First-principles data

Crystal & Space group & System & experiment & Method & Remark & Computed lowest direct band-gap energy E$_{dir}$ [eV] \\
\hline
AlInGa₆Sb₈ & F-43m & - & - & r²SCAN & - & 0.359 \\
hafnium(IV) oxide (HfO$_2$) & P4$_2$/nmc, tetragonal & +2.4% uniaxial strain along [001] & unstrained HfO2 (monoclinic, P21/c): smallest direct gap 5.61 eV (powder, 300 K, diffuse reflectance) & PBEsol & - & 4.729 \\
wurtzite-derived zinc silicon nitride & - & -0.75% uniaxial strain along [100] & - & PBE & - & 3.821 \\
GaAl4Sb5 & Imm2 & - & Al0.8Ga0.2Sb (alloy, F-43m): band gap 1.49 eV (300 K, cast ingot, p-type 8.6e17 to 2.8e18 cm-3, optical) & HSE06@PBE & - & 1.742 \\
ScGa$_2$AlN$_4$ & Pm, monoclinic & - & - & LDA & - & 2.732 \\
vacancy-ordered double perovskite cesium hexachlorotellurate(IV) & - & -2.4% uniaxial strain along [110], other dimensions held & - & HSE06 & - & 3.692 \\
aluminium antimonide (AlSb) & F$\bar{4}$3m, cubic & -1.2% biaxial strain in the (001) plane & unstrained AlSb (zincblende, F-43m): smallest direct gap 2.22 eV & GW (G₀W₀@PBE) & - & 2.084 \\
HfGeSi$_4$N$_8$ & Pm, monoclinic & +0.75% uniaxial strain along [010] & - & HSE06@PBE & - & 4.324 \\
Ga$_2$TeSe & P$\bar{6}$m2, hexagonal & +2% uniaxial strain along [11-20], other dimensions held & GaTe0.5Se0.5 (alloy, monoclinic, C2/m): band gap 1.8 eV (nanostructure, photoluminescence) & HSE06 & - & 0.706 \\
double perovskite MgPb$_2$TeO$_6$ & Fm$\bar{3}$m, cubic & +1.5% biaxial strain in the (001) plane & - & B3LYP & doubtful: the step to a band edge, which was taken from another method's bands, may not hold here & 4.460 \\
4H-carborundum & P6$_3$mc, hexagonal & -2.4% biaxial strain in the (0001) plane, other dimensions held & unstrained SiC (3C, F-43m): smallest direct gap 6.0 eV (298 K) & HSE06@PBE & - & 4.354 \\
CsCl-type caesium iodide & Pm$\bar{3}$m, cubic & -1.2% biaxial strain in the (110) plane & unstrained CsI (Pm-3m): band gap 6.2 eV & HSE06@PBE & - & 4.679 \\
InSe & - & sheet, +2.4% uniaxial strain in its plane, at right angles to a shortest lattice vector & - & PBE0@PBE & - & 2.655 \\
YSc$_2$InN$_4$ & Pmm2, orthorhombic & +2.4% biaxial strain in the (001) plane, other dimensions held & - & PBEsol & - & 0.688 \\
Ge$_3$Si$_3$N$_8$ & P$\bar{6}$, hexagonal & +2.4% biaxial strain in the (0001) plane & - & r²SCAN & - & 3.136 \\
KTaO3 & Pm-3m & +2.4% biaxial strain in the (111) plane & unstrained KTaO3 (Pm-3m): smallest direct gap 4.35 eV (single crystal, spectroscopic ellipsometry) & revPBE & - & 2.602 \\